Simulation summary

Ag3PO4 in P-43n; DD-r2SCANH with spin-orbit coupling; calculated band gap 2.73 eV
CuTaO3 in R-3, No. 148; HSE; calculated band gap 3.25 eV [lab value: CuTaO3 (R-3c): band gap 2.23 eV (powder, diffuse reflectance)]